compound; symmetry; case; functional; result; experiment
In₂Ga₂PAs₃; No. 160; Sn_As (site 1 of 3), 1-in-12 replacement; PBE; "a-axis lattice constant 4.185 angstrom; c-axis lattice parameter 41.58 angstrom; ⟨dNN⟩ (dopant site, 4-fold coordination) 2.716 angstrom; per-atom volume change ΔV/V0 1.476 %"; -
GeHfO4; P63mc; -; PBE; "a-axis lattice constant 6.020 angstrom; c-axis lattice parameter 9.818 angstrom"; -
zinc-blende CdS; No. 216; -; PBEsol; "a-axis lattice constant 5.817 angstrom; D_calc 4.875 g/cm3; average nearest-neighbor distance ⟨dNN⟩ 2.519 angstrom; shortest interatomic distance 2.519 angstrom"; a = 5.832 Å (X-ray diffraction), density 4.82 g/cm³ (cubic)
Co₃InSnS₂; No. 166; Bi_Sn, 1-in-4 replacement; PBE; "a-axis lattice constant 5.338 angstrom; c-axis lattice parameter 13.59 angstrom; ⟨dNN⟩ (dopant site, 6-fold coordination) 2.719 angstrom; per-atom volume change ΔV/V0 0.947 %"; -
Pt₂Si; No. 139; Cu_Pt, 1-in-16 replacement; PBEsol; "a-axis lattice constant 3.900 angstrom; c-axis lattice parameter 5.986 angstrom; ⟨dNN⟩ (dopant site, 10-fold coordination) 2.666 angstrom; per-atom volume change ΔV/V0 -0.465 %"; -
Hf₂Sn₂PtSe₁₀; No. 156; Cl_Se (site 3 of 10), doped with 3.33% chlorine; rev-vdW-DF2; "a-axis lattice constant 3.788 angstrom; c-axis lattice parameter 29.97 angstrom; ⟨dNN⟩ (dopant site, 3-fold coordination) 2.807 angstrom; per-atom volume change ΔV/V0 0.267 %"; -
GeSi₄C₄Sn; No. 156; P_C (site 1 of 4), 1-in-12 replacement; PBE; "a-axis lattice constant 3.368 angstrom; c-axis lattice parameter 14.19 angstrom; ⟨dNN⟩ (dopant site, 4-fold coordination) 2.265 angstrom; per-atom volume change ΔV/V0 4.188 %"; -
TaNbC₂; No. 1; -; PBEsol; "a-axis lattice constant 3.143 angstrom; lattice parameter b 5.446 angstrom; c-axis lattice parameter 8.313 angstrom"; -
AlCu; No. 166; -; PBE; "a-axis lattice constant 2.789 angstrom; c-axis lattice parameter 12.37 angstrom; D_calc 5.410 g/cm3; average nearest-neighbor distance ⟨dNN⟩ 2.616 angstrom; shortest interatomic distance 2.616 angstrom"; AlCu (η, C2/m): density 5.31 g/cm³
V₃CrO₈; No. 65; Sc_V (site 2 of 2), 1-in-6 replacement; PBEsol; "a-axis lattice constant 6.368 angstrom; lattice parameter b 6.459 angstrom; c-axis lattice parameter 5.711 angstrom; ⟨dNN⟩ (dopant site, 6-fold coordination) 2.066 angstrom; per-atom volume change ΔV/V0 2.421 %"; -
WMoO₆; No. 129; N_O (next to 1 W), 1-in-24 replacement; PBEsol; "a-axis lattice constant 5.299 angstrom; c-axis lattice parameter 7.963 angstrom; average distance from the dopant site to its nearest neighbor 1.791 angstrom; per-atom volume change ΔV/V0 0.249 %"; -
Y₃Au₃Sb₄; No. 220; Hg_Au, doped with 16.7% mercury; r2SCAN; "a-axis lattice constant 9.958 angstrom; ⟨dNN⟩ (dopant site, 8-fold coordination) 2.997 angstrom; per-atom volume change ΔV/V0 1.600 %"; -